Computed values

Formula  Symmetry  System  measured  Theory  Remark  Result
potassium chloride KCl  -  Na_K defect, 1 of 16 replaced  undoped KCl (NaCl structure, Fm-3m): band gap 8.5 eV (approximate value)  HSE06@PBE  -  calculated maximum bandgap in the neighbourhood of the Fermi energy 6.545 eV; calculated HOMO-LUMO gap 6.545 eV
defect chalcopyrite CdGa2Se4  I-4  Ge substituting for Ga (site 1 of 2), 1 in 10  undoped CdGa2Se4 (I-4): band gap 2.43 eV  LDA  -  calculated maximum bandgap in the neighbourhood of the Fermi energy 0.938 eV; calculated HOMO-LUMO gap 0.000 eV
scandium indium nitride Sc3InN4  I4/mmm, No. 139  -  -  HSE06+D3(BJ)  -  calculated maximum bandgap in the neighbourhood of the Fermi energy 1.594 eV; calculated HOMO-LUMO gap 1.594 eV
AlBN2  Pmc21  -  -  r2SCAN+D3(BJ)  -  calculated maximum bandgap in the neighbourhood of the Fermi energy 4.751 eV; calculated HOMO-LUMO gap 4.751 eV
lithium barium strontium fluoride Li2BaSrF6  P4/mmm, No. 123  Cd_Li defect, Cd doping level: 25%  -  LDA  -  calculated maximum bandgap in the neighbourhood of the Fermi energy 3.200 eV; calculated HOMO-LUMO gap 0.000 eV
Al3As2Sb  P3m1, No. 156  neutral V_Al defect (site 3 of 6), 48-atom supercell  -  HSE06  doubtful  calculated maximum bandgap in the neighbourhood of the Fermi energy 0.932 eV; net spin magnetization integrated over the cell 0.500 μ_B; largest local magnetic moment (spin contribution) 0.095 μ_B
tungsten molybdenum sulfide WMoS4  P-6m2, No. 187  vanadium incorporated on the molybdenum sublattice, V doping level: 11.1%  undoped WMoS4 (alloy, P63/mmc): band gap 1.4 eV (photoluminescence at ambient conditions)  r2SCAN+D3(BJ)-ATM  -  calculated maximum bandgap in the neighbourhood of the Fermi energy 1.026 eV; calculated HOMO-LUMO gap 0.000 eV
Mg2Zn4Se3Te3  P3m1  neutral Se vacancy (site 2 of 3), 36-atom cell  -  PBE+D3  -  calculated maximum bandgap in the neighbourhood of the Fermi energy 1.264 eV; calculated HOMO-LUMO gap 1.264 eV
Ge5SiN8  I-4  neutral O interstitial, 28-atom cell  -  HSE06  -  calculated maximum bandgap in the neighbourhood of the Fermi energy 3.367 eV; calculated HOMO-LUMO gap 3.367 eV
cubic perovskite PbSnO3  Pm-3m, No. 221  -  PbSnO3 (Fd-3m): band gap 2.8 eV (powder, UV-vis diffuse reflectance)  PBEsol  -  calculated maximum bandgap in the neighbourhood of the Fermi energy 1.491 eV; calculated HOMO-LUMO gap 1.491 eV
Bi4Se3Te3  Cm, No. 8  neutral V_Te defect (site 1 of 3), 30-atom supercell  -  HSEsol  -  calculated maximum bandgap in the neighbourhood of the Fermi energy 0.418 eV; calculated HOMO-LUMO gap 0.418 eV
Al5P3As2  I-4m2, No. 119  Si_Al defect (next to 4 As), 1 of 25 replaced  -  r2SCAN+D3(BJ)  -  calculated maximum bandgap in the neighbourhood of the Fermi energy 1.772 eV; calculated HOMO-LUMO gap 0.000 eV
InAl4P3As2  R3m, No. 160  neutral V_Al defect (site 1 of 4), 40-atom supercell  -  PBEsol  doubtful: the moment doesn't fit the electron count, so bands are partly filled on this k-mesh  calculated maximum bandgap in the neighbourhood of the Fermi energy 0.507 eV; calculated HOMO-LUMO gap 0.000 eV
W3MoS7Se  P3m1, No. 156  Br_Se defect, 1 of 4 replaced  -  PBE+D3(BJ)  -  calculated maximum bandgap in the neighbourhood of the Fermi energy 0.390 eV; calculated HOMO-LUMO gap 0.000 eV
magnesium zinc oxide MgZn2O3  P2_1, No. 4  neutral O_i defect, 24-atom supercell  MgZn2O3 (alloy, P63mc): band gap 3.99 eV (film, optical transmission)  PBEsol  -  calculated maximum bandgap in the neighbourhood of the Fermi energy 1.556 eV; calculated HOMO-LUMO gap 1.556 eV
α-NaS  -  Cl_S defect (site 2 of 2), Cl doping level: 5.56%  -  PBE  -  calculated maximum bandgap in the neighbourhood of the Fermi energy 1.059 eV; calculated HOMO-LUMO gap 0.000 eV